DFT results

| formula | space group | system | experimental value | functional | result |
|---|---|---|---|---|---|
| Sn6SiC5 | Cm | P = 4 GPa | - | r2SCAN meta-GGA | a-axis lattice constant 13.65 Å; cell parameter along the b axis 3.151 Å; c-axis length 10.78 Å; density ρ 6.633 g/cc; mean nearest-neighbour (NN) spacing 2.003 Å; shortest Sn–X distance (X in the first shell) 2.108 Å |
| HFeSe2 | Pnnm | +2% biaxial strain parallel to (001) | - | GGA-PBE | a-axis lattice constant 5.385 Å; cell parameter along the b axis 6.025 Å; c-axis length 3.624 Å; density ρ 6.067 g/cc; mean nearest-neighbour (NN) spacing 1.899 Å; shortest Fe–X distance (X in the first shell) 2.416 Å |
| ordered CdSe0.5Te0.5 | P3m1 | +0.75% biaxial strain parallel to (0001) | - | GGA-PBE | a-axis lattice constant 4.552 Å; c-axis length 7.352 Å; density ρ 5.431 g/cc; mean nearest-neighbour (NN) spacing 2.732 Å; shortest Cd–X distance (X in the first shell) 2.682 Å; distance from cadmium to the furthest atom in its first coordination sphere 2.861 Å |
| HfTa5C6 | P-3m1 | [0001] axis strained uniaxially by -2.4% | - | GGA-PBEsol | a-axis lattice constant 3.179 Å; c-axis length 15.10 Å; density ρ 14.51 g/cc; mean nearest-neighbour (NN) spacing 2.220 Å; shortest C–X distance (X in the first shell) 2.214 Å; distance from carbon to the furthest atom in its first coordination sphere 2.266 Å |
| MgAg3 | Cmmm | - | - | GGA-PBE | a-axis lattice constant 6.059 Å; cell parameter along the b axis 7.601 Å; c-axis length 3.150 Å; density ρ 7.964 g/cc; mean nearest-neighbour (NN) spacing 2.896 Å |
| Hf2TiVN4 | P2/m | - | - | GGA-PBE | a-axis lattice constant 5.307 Å; cell parameter along the b axis 3.128 Å; c-axis length 5.411 Å; density ρ 10.07 g/cc; mean nearest-neighbour (NN) spacing 2.181 Å; angle between the a and c axes of the conventional cell 110.0 deg |
| RuPt2Ni | P4/mmm | [110] axis strained uniaxially by -2.4% | - | GGA-PBEsol | a-axis lattice constant 3.733 Å; c-axis length 3.834 Å; density ρ 17.10 g/cc; mean nearest-neighbour (NN) spacing 2.605 Å; shortest Pt–X distance (X in the first shell) 2.605 Å; distance from platinum to the furthest atom in its first coordination sphere 2.675 Å |
| Mg2CdCl6 | C2/m | - | - | PBE+D3(BJ) | a-axis lattice constant 19.00 Å; cell parameter along the b axis 3.686 Å; c-axis length 6.232 Å; density ρ 2.986 g/cc; mean nearest-neighbour (NN) spacing 2.518 Å; angle between the a and c axes of the conventional cell 107.8 deg |
| indium disilicate | C2/m | P = 3 GPa | In2Si2O7 (C2/m): a = 6.626, b = 8.604, c = 4.707 Å (single crystal, 300 K, single-crystal X-ray diffraction, on the paper's own axes); In2Si2O7 (C2/m) at ambient pressure: density 5.112 g/cm³ | GGA-PBEsol | a-axis lattice constant 6.602 Å; cell parameter along the b axis 8.587 Å; c-axis length 4.703 Å; density ρ 5.073 g/cc; mean nearest-neighbour (NN) spacing 1.717 Å; shortest Si–X distance (X in the first shell) 1.616 Å |
| Ni4ZnO5 | Immm | - | - | GGA-PBE | a-axis lattice constant 3.009 Å; cell parameter along the b axis 4.239 Å; c-axis length 15.02 Å; density ρ 6.592 g/cc; mean nearest-neighbour (NN) spacing 2.098 Å; shortest Ni–X distance (X in the first shell) 2.091 Å |
| Ba2PbSnO6 | Fm-3m | P = 6 GPa | - | GGA-PBEsol | a-axis lattice constant 8.310 Å; density ρ 8.061 g/cc; mean nearest-neighbour (NN) spacing 2.223 Å; average nearest-neighbor distance at the 6-coordinate Pb site 2.122 Å |
| TmZrSb | I4/mmm | - | a = 4.174 Å (powder X-ray diffraction) | GGA-PBEsol | a-axis lattice constant 4.271 Å; c-axis length 16.31 Å; density ρ 8.529 g/cc; mean nearest-neighbour (NN) spacing 3.051 Å; shortest Tm–X distance (X in the first shell) 3.092 Å; distance from thulium to the furthest atom in its first coordination sphere 3.159 Å |
| NaLiNi2O3 | P212121 | - | - | PBE+U | a-axis lattice constant 6.075 Å; cell parameter along the b axis 6.115 Å; c-axis length 8.700 Å |
| Ag3Cu3Sn2 | Pmm2 | -0.5% biaxial strain parallel to (001) | - | GGA-PBEsol | a-axis lattice constant 4.509 Å; cell parameter along the b axis 5.735 Å; c-axis length 4.974 Å; density ρ 9.704 g/cc; mean nearest-neighbour (NN) spacing 2.735 Å; shortest Cu–X distance (X in the first shell) 2.691 Å |
| SnSi5C6 | Cm | -1.2% biaxial strain parallel to (001) | - | GGA-PBEsol | a-axis lattice constant 16.25 Å; cell parameter along the b axis 3.120 Å; c-axis length 5.505 Å; density ρ 4.164 g/cc; mean nearest-neighbour (NN) spacing 1.886 Å; shortest Si–X distance (X in the first shell) 1.818 Å |
| AgCu2NiF7 | P-1 | - | - | PBE+U | a-axis lattice constant 7.044 Å; cell parameter along the b axis 7.295 Å; c-axis length 7.306 Å |
| Be2CrO4 | Pbam | - | - | PBE+U | a-axis lattice constant 4.548 Å; cell parameter along the b axis 10.33 Å; c-axis length 2.812 Å |
| HfZr2TiN4 | Cmmm | - | - | GGA-PBE | a-axis lattice constant 6.369 Å; cell parameter along the b axis 9.017 Å; c-axis length 3.195 Å; density ρ 8.412 g/cc; mean nearest-neighbour (NN) spacing 2.249 Å |
| antimony telluride | R-3m | P = 4.5 GPa | Sb2Te3 (R-3m) at ambient pressure: density 6.5 g/cm³ (300 K); Sb2Te3 (rhombohedral tetradymite, R-3m) at ambient pressure: a = 4.256, c = 30.363 Å (300 K, hexagonal setting, powder XRD) | PBE+D3(BJ) | a-axis lattice constant 4.161 Å; c-axis length 28.98 Å; density ρ 7.183 g/cc; mean nearest-neighbour (NN) spacing 2.982 Å; shortest Sb–X distance (X in the first shell) 2.958 Å; distance from antimony to the furthest atom in its first coordination sphere 3.081 Å |
| h-scandium nitride | P63/mmc | starting from the P63/mmc structure | ScN (NaCl type, Fm-3m): density 4.34 g/cm³ (298 K) | GGA-PBE | a-axis lattice constant 3.731 Å; c-axis length 4.506 Å; density ρ 3.604 g/cc; mean nearest-neighbour (NN) spacing 2.154 Å; closest interatomic contact involving scandium 2.154 Å |
| Li2InSn | Fm-3m | P = 2 GPa | - | GGA-PBEsol | a-axis lattice constant 6.627 Å; density ρ 5.646 g/cc; mean nearest-neighbour (NN) spacing 2.870 Å; shortest Li–X distance (X in the first shell) 2.870 Å; distance from lithium to the furthest atom in its first coordination sphere 2.870 Å; relative volume variation -4.459 % |
| VSnSe4 | - | two-dimensional crystal, uniaxial strain of -1% parallel to the shortest primitive vector | - | GGA-PBEsol | a-axis lattice constant 3.429 Å; cell parameter along the b axis 6.594 Å; mean nearest-neighbour (NN) spacing 2.517 Å; geometric thickness (center to center of the outermost atoms) 3.134 Å; shortest Se–X distance (X in the first shell) 2.465 Å; distance from selenium to the furthest atom in its first coordination sphere 2.728 Å |
| Cs3Cr2F9 | P63/mmc | - | - | PBE+U | a-axis lattice constant 6.397 Å; c-axis length 15.57 Å |
| Ba2Mn2Sb3Bi | I4mm | +1.5% biaxial strain in the (001) plane | - | GGA-PBE | a-axis lattice constant 4.559 Å; c-axis length 24.49 Å; density ρ 6.256 g/cc; mean nearest-neighbour (NN) spacing 3.092 Å; shortest Sb–X distance (X in the first shell) 2.752 Å; distance from antimony to the furthest atom in its first coordination sphere 3.606 Å |
| CoNi2P3 | Cmc21 | - | - | GGA-PBE | a-axis lattice constant 10.16 Å; cell parameter along the b axis 5.861 Å; c-axis length 4.914 Å |
| Fe2TiO5 | Cmcm | +1.5% biaxial strain in the (100) plane | Fe2TiO5 (pseudobrookite, orthorhombic, Fe/Ti disordered, Cmcm): a = 3.732, b = 9.812 Å (single crystal, Cmcm setting, diffraction, on the paper's own axes); unstrained Fe2TiO5 (pseudobrookite, Cmcm): density 4.36 g/cm³ | GGA-PBEsol | a-axis lattice constant 3.657 Å; cell parameter along the b axis 10.02 Å; c-axis length 9.974 Å; density ρ 4.356 g/cc; mean nearest-neighbour (NN) spacing 1.913 Å; shortest Ti–X distance (X in the first shell) 1.885 Å |
| AlCu | P-1 | - | AlCu (body-centered orthorhombic): density 5.13 g/cm³ | r2SCAN meta-GGA | a-axis lattice constant 4.074 Å; cell parameter along the b axis 6.318 Å; c-axis length 6.318 Å; density ρ 5.499 g/cc; mean nearest-neighbour (NN) spacing 2.446 Å; shortest Cu–X distance (X in the first shell) 2.383 Å |
| Bi2VAsO8 | I-4 | - | - | GGA-PBE | a-axis lattice constant 5.164 Å; c-axis length 11.81 Å; density ρ 7.085 g/cc; mean nearest-neighbour (NN) spacing 1.857 Å; shortest V–X distance (X in the first shell) 1.745 Å; distance from vanadium to the furthest atom in its first coordination sphere 1.745 Å |
| FePtNi6 | P4/mmm | - | - | GGA-PBEsol | a-axis lattice constant 3.549 Å; c-axis length 7.073 Å; density ρ 11.24 g/cc; mean nearest-neighbour (NN) spacing 2.466 Å; shortest Ni–X distance (X in the first shell) 2.452 Å; distance from nickel to the furthest atom in its first coordination sphere 2.560 Å |
| SnBiSbSe4 | - | two-dimensional crystal | - | GGA-PBE | a-axis lattice constant 4.159 Å; mean nearest-neighbour (NN) spacing 2.911 Å; geometric thickness (center to center of the outermost atoms) 10.51 Å |
| Zr2Al | I4/mcm | +1% biaxial strain parallel to (001) | unstrained Zr2Al (I4/mcm): a = 6.854, c = 5.501 Å (powder, X-ray diffraction); unstrained Zr2Al (phase not stated): density 5.654 g/cm³ (X-ray density) | r2SCAN meta-GGA | a-axis lattice constant 6.886 Å; c-axis length 5.363 Å; density ρ 5.469 g/cc; mean nearest-neighbour (NN) spacing 2.854 Å; shortest Zr–X distance (X in the first shell) 2.940 Å; distance from zirconium to the furthest atom in its first coordination sphere 2.952 Å |
| magnesium aluminate | Imma | - | MgAl2O4 (Fd-3m): density 3.6 g/cm³ | GGA-PBE | a-axis lattice constant 5.709 Å; cell parameter along the b axis 5.777 Å; c-axis length 8.121 Å; density ρ 3.528 g/cc; mean nearest-neighbour (NN) spacing 1.860 Å; shortest O–X distance (X in the first shell) 1.795 Å |